half-Heusler PtSnTi (F-43m), (001) in-plane biaxial strain of -3% | PBEsol | volume: 19 Å³ per atom [experiment: unstrained PtSnTi (F-43m): volume = 19.48 Å³/atom (diffraction)]
Sr2ScTaO6 (C2/c), +1% biaxial strain in the (001) plane | r2SCAN+D3(BJ) | calculated band gap: 4.0 eV
CuZr (R-3m) | PBEsol | density: 7.393 g/cm³ | mean distance to the nearest neighbour: 2.806 Å | lattice constant a: 3.022 Å | lattice constant c: 13.18 Å | shortest distance from Cu to another atom: 2.806 Å [experiment: CuZr (amorphous): density = 7.3 g/cm³]
NaCl-type NPa | revTPSS (remark: doubtful) | mean Fermi velocity: 4.058 10⁵ m/s
corundum (Al2O3), (0001) in-plane biaxial strain of -2.4% | optB88-vdW | calculated smallest direct gap: 6.343 eV [experiment: unstrained Al2O3 (sapphire, R-3c): band gap = 9.0 eV]
LuF3 (P-3m1), -3.6% uniaxial strain along [0001] | SevenNet-0 (machine-learned potential) | energy relative to the unstrained cell: 19.05 meV/atom | uniaxial stress, positive in tension: -13.07 GPa
C3HfTi2 (C2/m) | SevenNet-l3i5 (machine-learned potential) | energy of formation: -0.9 eV per atom
InGaP2 (P3m1) | GFN1-xTB (tight binding) | volume: 24 Å³ per atom
K5LiS6 (Amm2) | r2SCAN | calculated band gap: 1.7 eV
BiLaO3 (Pmm2) | WC | calculated smallest direct gap: 1.660 eV
Co3Cu2Ni3 (Pmm2), (100) in-plane biaxial strain of -1% | PBEsol | volume: 10 Å³ per atom
LaSi2Zn3 (P6/mmm) | PBE+rVV10L | density of states within about 0.2 eV of the Fermi level: 0.459 states/eV per atom